Formula & Symmetry & System & Theory & Remark & Result & measured \\
\hline
WMoP2Br2 & P-6m2, no. 187 & - & LDA & - & density of states N(E) averaged over approximately E$_{F}$ ± 0.2 eV 0.966 states/eV per atom & - \\
Gd$_{3}$Ir$_{4}$As$_{4}$ & I$\bar{4}$3m & - & PBE+U & - & lattice parameter along the a axis 7.696 angstrom & - \\
CdFeSe$_{2}$ & Cm & +3% shear strain between [001] and [010] & PBEsol & - & average nearest-neighbor distance 2.446 angstrom; distance from selenium to the closest atom in its first coordination shell 2.393 angstrom; longest center-to-vertex distance in the Se coordination polyhedron 2.626 angstrom & - \\
cubic zinc selenide & - & -2.4% uniaxial strain along [110] & MACE-MPA-0 (machine-learned potential) & - & atomic volume 23.5 Å³ per atom & unstrained ZnSe (F-43m): volume = 22.76 Å³/atom (diffraction) \\
AuNiO2 & P-4m2 & +1.2% uniaxial strain along [110] & PBEsol & - & lattice parameter along the a axis 2.925 angstrom; c lattice constant 11.05 angstrom; ρ 10.10 g/cc; average nearest-neighbor distance 1.982 angstrom; distance from gold to the closest atom in its first coordination shell 2.144 angstrom; longest center-to-vertex distance in the Au coordination polyhedron 2.151 angstrom & - \\
V$_{3}$CN$_{2}$ & R32 & - & LDA & - & ρ 6.363 g/cc; average nearest-neighbor distance 2.043 angstrom; lattice parameter along the a axis 4.720 angstrom; c lattice constant 7.825 angstrom; mean distance between the vanadium site and the 6 closest atoms 2.044 angstrom & - \\
LuRu$_{2}$Si$_{2}$ & I4/mmm & - & PBEsol & - & lowest q = 0 optical phonon frequency ν$_{opt}$ (minus sign if imaginary) 107.3 cm-1 & - \\
yttrium dodecaboride & Fm$\bar{3}$m & on the lattice of ZrB12 & PBE & doubtful & density of states N(E) averaged over approximately E$_{F}$ ± 0.4 eV 0.073 states/eV per atom & - \\
CdZn4S5 & R3m & +2% uniaxial strain along [0001], other dimensions held & LDA & - & hole effective mass (harmonic mean over directions) 0.516 m_e & - \\
MgSnO$_{2}$ & P4mm & - & LDA & - & atomic volume 16.7 Å³ per atom & - \\
thorium dioxide & Pnma & - & LDA & - & energy relative to the fluorite phase 135.9 meV atom⁻¹ & - \\
ScYAl2N4 & Pm & - & PBEsol & - & E$_{form}$ -1.43 eV/atom & - \\
ScGaN2 & R-3m & +0.5% biaxial strain in the (10-10) plane & PET-OMat-S (machine-learned potential) & - & atomic volume 10.7 Å³ per atom & - \\
chromium(III) chloride & - & 2D sheet & MACE-MPA-0 (machine-learned potential) & - & lowest q = 0 optical phonon frequency ν$_{opt}$ (minus sign if imaginary) 102.7 cm-1 & - \\
CdPbTe$_{2}$ & P3m1 & - & PBEsol+D3(BJ) & - & hole effective mass (harmonic mean over directions) 0.408 m_e & - \\
tetragonal zirconia & - & - & rigid-ion Morse (force field) & doubtful & atomic volume 11.0 Å³ per atom & volume = 11.13 Å³/atom (diffraction) \\
α-quartz SiO2 & P3221 & - & PBEsol & - & calculated direct band gap 6.078 eV & SiO2 (P42/mnm): optical gap = 8.75 eV (single crystal, 290 K, optical absorption threshold) \\
In$_{2}$GaAlO$_{6}$ & P$\bar{6}$m2 & +0.5% biaxial strain in the (0001) plane & PBEsol & - & E$_{strained}$ − E$_{unstrained}$ 0.580 meV atom⁻¹; ⟨σ$_{∥}$⟩ (tension positive) 1.437 GPa & - \\
ordered Cd$_{0.8}$Zn$_{0.2}$Te & Imm2 & -1% biaxial strain in the (001) plane & PET-OMAD-S (machine-learned potential) & - & E$_{strained}$ − E$_{unstrained}$ 0.908 meV atom⁻¹; ⟨σ$_{∥}$⟩ (tension positive) -0.445 GPa & - \\
CoNi$_{3}$Si$_{8}$ & C2/m & +1.5% uniaxial strain along [010] & PBEsol & - & atomic volume 12.9 Å³ per atom & - \\
ordered GaSe$_{0.75}$S$_{0.25}$ & P3m1 & - & r2SCAN+D4 & - & E$_{form}$ -0.71 eV/atom & - \\
AuInSn3 & Cc & -0.5% uniaxial strain along [001] & r²SCAN & - & longest center-to-vertex distance in the Sn coordination polyhedron 3.063 angstrom; ⟨ε$_{⊥}$⟩ 0.201 % & - \\
cesium germanium chloride & Pm$\bar{3}$m & on the lattice of CsGeBr3 & rev-vdW-DF2 & - & calculated band-gap energy 1.60 eV & - \\
InGa$_{2}$Al$_{3}$P$_{6}$ & Pm & - & MACE-MPA-0 (machine-learned potential) & - & G$_{VRH}$ 41.14 GPa; Hill-averaged Young's modulus 106.5 GPa; Poisson's ratio from the Hill-averaged bulk and shear moduli 0.294; empirically estimated Vickers hardness 6.212 GPa; polycrystalline longitudinal elastic wave velocity v$_{l}$ 6.522 km s⁻¹; aggregate shear-wave velocity V$_{S}$ 3.522 km s⁻¹ & - \\
silver selenide & Fm$\bar{3}$m & -1.2% biaxial strain in the (001) plane & r²SCAN & - & E$_{strained}$ − E$_{unstrained}$ 0.105 meV atom⁻¹; ⟨σ$_{∥}$⟩ (tension positive) -0.080 GPa & - \\
MnFe$_{2}$Ni$_{9}$ & P$\bar{3}$m1 & +1.5% biaxial strain in the (0001) plane & PBEsol & - & density of states N(E) averaged over approximately E$_{F}$ ± 0.4 eV 0.847 states/eV per atom; electron spin polarization in an energy window around E$_{F}$ -36.79 %; largest single-site spin moment (m$_{max}$) 3.221 Bohr magnetons; E$_{strained}$ − E$_{unstrained}$ 6.605 meV atom⁻¹; ⟨σ$_{∥}$⟩ (tension positive) 6.324 GPa & - \\
La2Au4AgIn & R-3m & - & PBEsol & - & density of states N(E) averaged over approximately E$_{F}$ ± 0.2 eV 0.519 states/eV per atom & - \\
Mo6AgS8 & R-3 & - & PET-MAD-S 1.6 (machine-learned potential) & - & atomic volume 18.7 Å³ per atom & - \\
YAlN$_{2}$ & P3m1 & - & PET-OMAD-S (machine-learned potential) & without LO-TO splitting & maximum zone-center phonon frequency (no LO-TO splitting) 782 cm-1 & - \\
δ-TiH2 & Fm-3m & +2.4% uniaxial strain along [111] & PET-MAD-S 1.6 (machine-learned potential) & without LO-TO splitting & maximum zone-center phonon frequency (no LO-TO splitting) 1330 cm-1 & - \\
La$_{2}$LuAlO$_{6}$ & R$\bar{3}$ & -1.5% biaxial strain in the (0001) plane & PBE & - & lattice strain perpendicular to the (0001) planes 1.235 % & - \\
Ca2ScTaO6 & P4/mmm & - & rev-vdW-DF2 & doubtful: it includes the strain energy of another functional's geometry & E$_{form}$ -3.29 eV/atom & - \\